DFT results

[r2SCAN] InAsO4 in I41/a, on the lattice of BiAsO4 (remark: without LO-TO splitting): top optical phonon = 709 cm-1
[PET-OMAD-S (machine-learned potential)] B1 InN, uniaxial [111] strain of +0.5% (remark: without LO-TO splitting): top optical phonon = 292 cm-1; vs lab value: InN (F-43m): highest zone-centre phonon = 457 cm⁻¹ (film, Raman scattering)
[MACE-MPA-0 (machine-learned potential)] cubic ZrHf₃N in Pm3̄m, No. 221 (remark: without LO-TO splitting): top optical phonon = 443 cm-1
[r2SCAN] tetragonal Ga₄Ta₄Sc₃Hf in I4mm, No. 107 (remark: without LO-TO splitting): top optical phonon = 231 cm-1
[PBEsol] tetragonal Au₂Nb₃ in I4/mmm, No. 139, biaxial ε_∥ = +1.2%, (001) plane (remark: without LO-TO splitting): top optical phonon = 246 cm-1
[r2SCAN] BaCaCu2Zn2 in P-3m1, on the lattice of BaCaAg2Zn2 (remark: without LO-TO splitting): top optical phonon = 186 cm-1
[r2SCAN+rVV10] monoclinic Sn₄SSeTe₂ in Pm, No. 6, cell parameters taken from Ge₄SSeTe₂ (remark: without LO-TO splitting): top optical phonon = 268 cm-1
[HSE06] In2Ga2AsSbP2 in Pm, at 0.5 GPa (remark: without LO-TO splitting): top optical phonon = 362 cm-1
[HSE06] cubic GaAu₂Mn in Fm3̄m, No. 225, uniaxial [110] strain of -1.2% (remark: without LO-TO splitting): top optical phonon = 173 cm-1
[r2SCAN+D3(BJ)] rhombohedral ZnSc₂SiO₆ in R3, No. 146 (remark: without LO-TO splitting): top optical phonon = 727 cm-1
[PBEsol] trigonal BiCaAsO₆ in P312, No. 149, biaxial ε_∥ = +1%, (112̄0) plane (remark: without LO-TO splitting): top optical phonon = 633 cm-1
[PET-OMAD-S (machine-learned potential)] PtPdAl2 in Fm-3m (remark: without LO-TO splitting): top optical phonon = 291 cm-1
[PBEsol] tetragonal Rb₃O₄F in I4/mmm, No. 139 (remark: without LO-TO splitting): top optical phonon = 1202 cm-1
[PET-OMAD-S+D3(BJ) (machine-learned potential)] rhombohedral SnCl₃ in R3̄, No. 148 (remark: without LO-TO splitting): top optical phonon = 372 cm-1
[r2SCAN] monoclinic BiLuO₄ in C2/c, No. 15 (remark: without LO-TO splitting): top optical phonon = 642 cm-1
[r2SCAN] CaCo2O6 in P-31m, on the lattice of CaIr2O6 (remark: without LO-TO splitting): top optical phonon = 610 cm-1
[PBEsol] rhombohedral KAcSe₂ in R3̄m, No. 166, biaxial ε_∥ = -1%, (0001) plane (remark: without LO-TO splitting): top optical phonon = 149 cm-1
[vdW-DF2] ZrZnGa2 in P4/mmm (remark: without LO-TO splitting): top optical phonon = 203 cm-1
[PET-OMat-S (machine-learned potential)] tetragonal InAuNi₂ in P4/mmm, No. 123 (remark: without LO-TO splitting): top optical phonon = 215 cm-1
[PBEsol] thortveitite (Sc2Si2O7) in C2/m, -1.5% biaxial strain in the (100) plane (remark: without LO-TO splitting): top optical phonon = 1130 cm-1
[PBEsol] monoclinic Tl₂CaI₄ in C2/m, No. 12, at 1 gigapascals (remark: without LO-TO splitting): top optical phonon = 190 cm-1
[PET-OMat-S (machine-learned potential)] orthorhombic InCu₂Y₂ in Immm, No. 71 (remark: without LO-TO splitting): top optical phonon = 200 cm-1
[MACE-MPA-0 (machine-learned potential)] cubic InNiRhZr in F4̄3m, No. 216 (remark: without LO-TO splitting): top optical phonon = 168 cm-1
[PBEsol] hexagonal SnZr₃ in P6₃/mmc, No. 194 (remark: without LO-TO splitting): top optical phonon = 200 cm-1